Computed values

| formula | space group | system | method | remark | volume [A^3/atom] | lab value |
|---|---|---|---|---|---|---|
| N6 S2 Sn6 Te1 | P-31m, No. 162 | - | DFT-HSE06 | - | 15.6 | - |
| C1 O2 | Pa-3, No. 205 | - | HSE06+D3 | - | 15.3 | volume 14.82 Å³/atom (150 K, diffraction) |
| C3 In5 N1 | P6_3mc, No. 186 | ε_biax = -1.5% in the (10-10) plane | DFT-PBEsol | - | 16.2 | - |
| Ge1 Sb4 Se7 | P-3m1, No. 164 | +1% [1-100] uniaxial strain | rev-vdW-DF2 | - | 26.4 | - |
| Hg3 Mg3 Se5 Te1 | P3m1, No. 156 | - | DFT-r2SCAN | - | 28.9 | - |
| Al2 As1 Ga4 Sb5 | C2, No. 5 | ε_biax = +1% in the (001) plane | DFT-PBEsol | - | 28.0 | - |
| Ba4 Ge4 Mg1 Sr3 | Pm, No. 6 | ε_biax = +0.75% in the (001) plane | DFT-r2SCAN | - | 34.7 | - |
| At1 Br2 I1 | Cmc2_1, No. 36 | under 4 GPa | rVV10 | - | 32.9 | - |
| Ag1 S1 Se1 Y1 | P2_1, No. 4 | - | MACE-MPA-0 (machine-learned potential) | - | 23.5 | - |
| Br2 Zn1 | P-3m1, No. 164 | - | r2SCAN+rVV10 | - | 25.0 | Br2 Zn1 (I41/acd): volume 29.42 Å³/atom (diffraction) |
| Cd3 Mg1 Se2 Te2 | Cmm2, No. 35 | - | PET-MAD-S 1.6 (machine-learned potential) | - | 31.4 | - |
| Pb1 Pd7 | Fm-3m, No. 225 | under 8 GPa | DFT-HSE06 | - | 15.1 | - |
| Ca2Ir3As4 | P4mm | -0.75% uniaxial strain along [001] | DFT-r2SCAN | - | 19.0 | - |
| As4 Co1 Fe4 | I4/m, No. 87 | - | DFT-r2SCAN | - | 13.4 | - |
| HfSn2 | Cmcm | - | MS2 | - | 21.8 | - |
| Cr1 Mo2 N1 | P6_3/mmc, No. 194 | - | DFT-PBEsol | - | 12.1 | - |
| C2 Mo1 Ti2 | P-6m2, No. 187 | - | PET-OMAD-S (machine-learned potential) | - | 11.9 | - |
| K4CdZnSn2 | C2/m | - | DFT-PBEsol | - | 35.1 | - |
| Co6 Ti1 W1 | Fm-3m, No. 225 | - | TPSS | - | 11.2 | - |
| Ga1 In1 Ru1 | Cmcm, No. 63 | - | DFT-PBEsol | - | 16.1 | - |
| Al1 Au2 Ti2 Tl1 | P-4m2, No. 115 | - | DFT-PBEsol | - | 19.6 | - |
| ZrHf2SiC4 | R3m | - | optPBE-vdW | - | 11.8 | - |
| Cs2PdHgBr6 | I4/mmm | - | DFT-r2SCAN | - | 34.8 | - |
| Cd3 Mg2 S3 Te2 | R3m, No. 160 | - | DFT-r2SCAN | - | 28.2 | - |
| C2H6P10S2 | P-1, No. 2 | - | PBEsol+D3(BJ) | - | 13.5 | - |
| Cd1 Hg1 S1 Se1 | P3m1, No. 156 | - | Stillinger-Weber (force field) | - | 26.4 | - |
| Ge2 Pt2 Ru5 Si2 | P3m1, No. 156 | under 15 GPa | MACE-MPA-0 (machine-learned potential) | - | 13.9 | - |
| Hf1 Pt1 S6 Sn1 | P-31m, No. 162 | - | r2SCAN+rVV10 | - | 21.9 | - |
| Pt1 S8 Sn2 V1 | P-3m1, No. 164 | AFM, alternating (10-10) planes | rev-vdW-DF2 | - | 20.6 | - |
| Ruddlesden-Popper Sr2SnO4 | I4/mmm, No. 139 | under 6 GPa | DFT-HSE06 | - | 14.2 | - |
| Cu8 W1 | I4/mmm, No. 139 | - | BEEF-vdW | - | 12.9 | - |
| Ag1 Se2 Tm1 | R-3m, No. 166 | - | SevenNet-l3i5 (machine-learned potential) | doubtful: it relaxed to a cell whose proportions differ from the given one's by over 8% | 24.0 | - |